First-principles data

r²SCAN+rVV10 run on beta-manganese monosulfide [F4̄3m] finished: cell volume per atom = 21.0 Å³ per atom; vs lab value: volume 21.95 Å³/atom (diffraction)
r2SCAN run on HfTi₅N₆ [C2/m] finished: cell volume per atom = 9.9 Å³ per atom
r2SCAN run on Ag₂MnSiSe₄ [Pc] finished: cell volume per atom = 24.9 Å³ per atom
r2SCAN run on MnBe₂ [P6₃/mmc] finished: cell volume per atom = 9.3 Å³ per atom
r²SCAN+rVV10 run on BaAg₂Cl₆ [Immm] finished: cell volume per atom = 26.0 Å³ per atom
HSE06 run on Bi₂Fe₄O₉ [Pbam] finished: cell volume per atom = 13.7 Å³ per atom; vs lab value: volume 13.34 Å³/atom (diffraction)
r2SCAN run on TmCuMo₂O₈ [C2/c] finished: cell volume per atom = 11.3 Å³ per atom
r2SCAN run on cubic BZO finished: cell volume per atom = 14.9 Å³ per atom; vs lab value: volume 14.73 Å³/atom (diffraction)
r2SCAN run on Mn₂Fe₃Al₃ [Cm] finished: cell volume per atom = 13.0 Å³ per atom
r2SCAN run on Cu₂MgSiSeS₃ [Pmn2₁] finished: cell volume per atom = 19.3 Å³ per atom
r²SCAN+rVV10 run on ThNiSn [F-43m] finished: cell volume per atom = 23.3 Å³ per atom; vs lab value: volume 23.35 Å³/atom (diffraction)
r2SCAN run on Li₂NbO₃ [Immm] finished: cell volume per atom = 9.2 Å³ per atom